DFT results

When rock-salt BaS (Fm-3m) (-0.8% biaxial strain in the (110) plane) is calculated with vdW-DF-cx, the theoretical band gap is 2.21 eV. Experimentally, unstrained BaS (rock salt, Fm-3m) has a band gap of 3.78 eV (indirect). We ran HSE06@PBE on Cd2ZnTe3 (I-4m2) and found that its theoretical band gap is 1.61 eV. We ran PBEsol on wurtzite CdSe (P6_3mc) (under 2 GPa pressure) and found that its theoretical band gap is 0.60 eV. Experiment gives CdSe (P63mc) at ambient pressure a band gap of 1.8 eV (295 K). We ran PBE on O3-NaCoO2 and found that its theoretical band gap is 0.90 eV. When sylvite (KCl) is calculated with HSE06, the theoretical band gap is 6.50 eV. When it is measured, the band gap is 8.7 eV (rock salt, mostly low-temperature values). We ran PBEsol on Ni3Si (Pm-3m) (at 6 GPa) and found that its theoretical band gap is 0.00 eV. Experiment gives Ni3Si (Pm-3m) at ambient pressure a band gap of 0 eV (metallic, no gap). When CaAl2Si2-type BaMg2As2 (P-3m1) is calculated with PBEsol, the theoretical band gap is 0.99 eV. When B2NAs (P-4m2) (-1.5% [110] uniaxial strain) is calculated with r2SCAN (remark: doubtful: the gap is so narrow that the bands may be crossed or inverted), the theoretical band gap is 0.05 eV. We ran PBEsol on YCo2Ge2 (I4/mmm) and found that its theoretical band gap is 0.00 eV. We ran PBE on zincblende GaAs and found that its theoretical band gap is 0.49 eV. Experimentally, GaAs (F-43m) has a band gap of 1.4 eV (cubic, 298 K). When antifluorite Li2S (Fm-3m) is calculated with GW (G0W0 from PBEsol), the theoretical band gap is 4.95 eV. We ran PBEsol on TlInS2-II and found that its theoretical band gap is 0.39 eV. Experimentally, TlInS2 (C2/c) has a band gap of 2.2 eV (indirect). When HfPtSi (F-43m) (under biaxial strain of +1.5% in the (111) plane) is calculated with PBE0@PBE, the theoretical band gap is 1.99 eV. We ran PBEsol on NbRhCoAl (P4mm) and found that its theoretical band gap is 0.00 eV. When beta-cristobalite SiO2 (I-42d) (under 2 GPa pressure) is calculated with HSE06@PBE, the theoretical band gap is 7.96 eV. Experimentally, SiO2 (α-quartz, P3121) at ambient pressure has a band gap of 8.9 eV. We ran PBE on LiGaSb (P6_3/mmc) and found that its theoretical band gap is 0.00 eV. We ran HSE06@PBE on zincblende ZnTe and found that its theoretical band gap is 2.23 eV. As measured, it has a band gap of 2.26 eV. When CaSn2Sb2 (P-3m1) (same cell size and shape as CaZn2Sb2) is calculated with PBEsol, the theoretical band gap is 0.00 eV. When CaMg2As2 (P-3m1) is calculated with GW (G0W0 from PBE), the theoretical band gap is 2.01 eV. When sudburyite (PdSb) (P63/mmc) is calculated with PBEsol, the theoretical band gap is 0.00 eV. Experiment gives it a band gap of 0 eV (B8_1, a metal, no gap). We ran HSE06 on brucite MgH2O2 (P-3m1) (+1% [11-20] uniaxial strain, lateral dimensions fixed) and found that its theoretical band gap is 6.34 eV. When In2AlSb3 (P3m1) is calculated with LDA, the theoretical band gap is 0.16 eV. When Sn3GeO8 (Immm) is calculated with PBEsol+D3(BJ), the theoretical band gap is 0.68 eV. When 4H-Ag (P6_3/mmc) (under 5 GPa pressure) is calculated with r2SCAN, the theoretical band gap is 0.00 eV. In experiments on Ag (Fm-3m) at ambient pressure, the band gap is 0 eV (a metal, no gap).